First-principles data

- rhombohedral ClPbSbSn (R3m, no. 160), (0001)-plane biaxial strain: +2%, cell clamped out of plane: GGA-PBEsol strain energy Es 6.661 meV atom⁻¹, average in-plane normal stress (+ tensile, − compressive) 1.769 GPa
- zinc-blende CdS (F-43m), +0.75% biaxial strain in the (110) plane: PBE0 calculated smallest direct gap 2.553 eV [lab value: unstrained CdS (sphalerite, F-43m): band gap 2.42 eV (298 K)]
- tetragonal SSeSn₂ (P4/mmm, no. 123), uniaxial strain ε = +1.6% along [100]: GGA-PBE lowest zone-centre optic mode frequency (negative when imaginary) -98.41 cm^-1
- monoclinic palladium nickel germanide PdNi₃Ge₄ (Pm, no. 6), at 5 gigapascals: GGA-PBEsol d_max from Ni to its first coordination shell 2.822 Å, volume change -3.033 %
- rhombohedral titanium tin sulfide TiSn₃S₈ (R3̄m, no. 166): GGA-PBE effective mass of electrons 0.63 m₀
- tetragonal potassium sodium fluoride K₂Na₃F₅ (I4/mmm, no. 139): GGA-PBEsol G_VRH 22.25 GPa, Young's modulus E in the Hill approximation 55.80 GPa, elastic stiffness c11 64.93 GPa, elastic stiffness c12 30.63 GPa, elastic stiffness c13 16.82 GPa
- NbSnSe2Te2, sheet: r²SCAN (remark: doubtful) work function φ 5.05 eV
- orthorhombic potassium copper chromium sulfide K₄CuCrS₄ (I222, no. 23), (001) plane strained biaxially by +2%: LDA total magnetic moment per atom 0.30 μB/atom
- fcc cobalt: GGA-PBE DOS within ~0.2 eV of EF 1.192 states/eV per atom, mean carrier speed at the Fermi energy 3.679 10⁵ m/s, spin polarization near EF -74.50 %, G_VRH 100.0 GPa, Young's modulus E in the Hill approximation 258.9 GPa, elastic stiffness c11 287.7 GPa [lab value: Young's modulus 199.7 GPa (β (fcc), 298 K), C11 225 GPa (298 K); Co (P63/mmc): shear modulus 80 GPa (298 K)]
- Sr3Ti2SnO9 (P4/mmm), -2.4% uniaxial strain along [100]: GGA-PBEsol effective mass of electrons 0.60 m₀
- trigonal hafnium tin selenide Hf₃SnSe₈ (P3̄m1, no. 164): r2SCAN+D3(BJ)-ATM DOS within ~0.4 eV of EF 0.118 states/eV per atom
- rock-salt ScSb (Fm-3m): LDA (remark: without LO-TO splitting) highest Γ-point phonon frequency 228 cm^-1
- CdTeMoO6 (P-421m), +2.4% biaxial strain in the (001) plane, other dimensions held: PBE+D3(BJ) average distance from each atom to its closest neighbor 1.882 Å, shortest Te–neighbor distance in the first coordination shell 1.910 Å, d_max from Te to its first coordination shell 2.210 Å
- t-tellurium, at 4.5 gigapascals: PBE+D3(BJ) a 4.113 Å, c-axis lattice parameter 5.960 Å, volumetric mass density 7.278 g/cc, average distance from each atom to its closest neighbor 2.919 Å, shortest Te–neighbor distance in the first coordination shell 2.919 Å, d_max from Te to its first coordination shell 2.919 Å [lab value: Te (hexagonal-rhombohedral, metallic, P3121) at ambient pressure: density 6.24 g/cm³; Te (α, P3121) at ambient pressure: a = 4.45, c = 5.93 Å]
- orthorhombic hafnium tantalum silicide HfTaSi₂ (Immm, no. 71): GGA-PBEsol volumetric mass density 10.64 g/cc, average distance from each atom to its closest neighbor 2.623 Å, a 3.682 Å, b lattice parameter 4.683 Å, c-axis lattice parameter 7.521 Å, ⟨d⟩ from the Hf site to its 12 NNs 2.872 Å
- orthorhombic NbW₄ intermetallic (Fmmm, no. 69), uniaxial strain ε = -1% along [010]: GGA-PBEsol DOS within ~0.2 eV of EF 0.413 states/eV per atom, strain energy Es 1.819 meV atom⁻¹, uniaxial stress (tension positive) -3.593 GPa
- GeCo (Pm-3m), spins ferromagnetic: LDA highest spin magnetic moment among all atomic sites 0.792 Bohr magnetons
- Ba2SrTi3O9 (P-3m1), -3% uniaxial strain along [11-20]: rigid-ion Morse (force field) strain energy Es 9.091 meV atom⁻¹, uniaxial stress (tension positive) -7.900 GPa
- NiAs-type SnCu (P63/mmc): MACE-MPA-0 (machine-learned potential) (remark: without LO-TO splitting) highest Γ-point phonon frequency 198 cm^-1
- demicheleite-(I) (BiSI) (Pnma): PBE+D3(BJ) V/N 29.9 Å³ per atom [lab value: volume 29.62 Å³/atom (diffraction)]
- trigonal PtSe₂TaTe₂ (P3m1, no. 156): rev-vdW-DF2 E_form -0.39 eV per atom
- HfCo2 (Fd-3m): r²SCAN (remark: doubtful) total magnetic moment per atom 0.67 μB/atom
- orthorhombic Ti₄CoAl₇ intermetallic (Imm2, no. 44), (001) plane strained biaxially by -1.5%: GGA-PBE d_max from Ti to its first coordination shell 3.021 Å, out-of-plane strain normal to (001) 1.028 %
- molybdenum disulfide, isolated sheet: GGA-PBE work function φ 5.76 eV
- trigonal Pd₅Hg intermetallic (P3m1, no. 156), (112̄0) plane strained biaxially by +1%: SevenNet-0 (machine-learned potential) strain energy Es 1.404 meV atom⁻¹, average in-plane normal stress (+ tensile, − compressive) 1.380 GPa
- trigonal lithium silicide LiSi₂ (P3̄m1, no. 164): RPBE DOS within ~0.2 eV of EF 0.403 states/eV per atom, mean carrier speed at the Fermi energy 5.426 10⁵ m/s
- orthorhombic CsGe₃P₃ (Pmc2₁, no. 26): LDA volumetric mass density 4.048 g/cc, average distance from each atom to its closest neighbor 2.495 Å, a 3.636 Å, b lattice parameter 9.594 Å, c-axis lattice parameter 10.44 Å, ⟨d⟩ from the Cs site to its 6 NNs 3.528 Å
- Cd2LiGe (F-43m), at 1.5 GPa: r²SCAN DOS within ~0.2 eV of EF 0.348 states/eV per atom, mean carrier speed at the Fermi energy 9.994 10⁵ m/s
- Pb4Sn3Se7 (R-3m), R-3m order with 29% unlike pairs: LDA energy per atom referenced to the R3̄m-ordered phase with 43% unlike pairs -0.518 meV atom⁻¹
- c-hafnium oxide: GW (G₀W₀@PBE) calculated bandgap energy 5.35 eV [lab value: HfO2 (amorphous): band gap 5.7 eV (electron energy loss spectroscopy)]
- hexagonal manganese cobalt nickel germanide Mn₂CoNiGe₂ (P6̄m2, no. 187), (0001) plane strained biaxially by -1.5%: GGA-PBEsol V/N 11.7 Å³ per atom
- tetragonal barium copper ruthenium arsenide BaCuRuAs₂ (I4̄m2, no. 119): GGA-PBEsol DOS within ~0.2 eV of EF 0.729 states/eV per atom